First-principles data

Crystal, Space group, Functional, Result, measured
monoclinic nickel metaborate, C2/c, r2SCAN+U, modulus of rigidity 125 GPa; Young modulus 313 GPa, -
hexagonal Ga4Ti2Sc3, P6_3/mcm, DFT-PBE, E_f -0.49 eV/atom, -
Cr2SiO4, I-42m, r2SCAN+U, ρ 3.93 g/cm3; energy above the convex hull of competing phases 160 meV/atom, -
LiYPb, P63mc, DFT-r2SCAN, E_f -0.67 eV/atom, -
Cs2ZnSiO4, I-4, r2SCANh, E_f -2.30 eV/atom, -
monoclinic TaTiAlO6, Cm, DFT-HSE06, calculated E_g^dir 4.23 eV, -
orthorhombic InIrCa, Pnma, DFT-r2SCAN, ρ 8.81 g/cm3; energy above the convex hull of competing phases 39 meV/atom; cohesive energy 4.40 eV/atom; density of states at the Fermi level 0.45 per eV per atom, -
scheelite-type potassium perruthenate, -, r2SCAN+rVV10, magnetic moment 0.00 μB per atom, -
orthorhombic lithium nitridoferrate(II), Immm, DFT-r2SCAN, bulk modulus B 51 GPa, -
tellurium-I, -, r2SCAN+rVV10, ρ 6.19 g/cm3; energy above the convex hull of competing phases -2 meV/atom; cohesive energy 2.51 eV/atom, "density = 6.25 g/cm³ (metallic, 293 K), cohesive energy = 196.7 kJ/mol (standard enthalpy of atomisation)"
Hf2CS MAX phase, -, DFT-r2SCAN, E_f -1.49 eV/atom, -
vacancy-ordered double perovskite cesium zirconium bromide, -, DFT-HSE06, calculated energy band gap 3.84 eV, "Cs2ZrBr6 (Fm-3m): optical gap = 3.76 eV (nanostructure, UV-visible absorption onset)"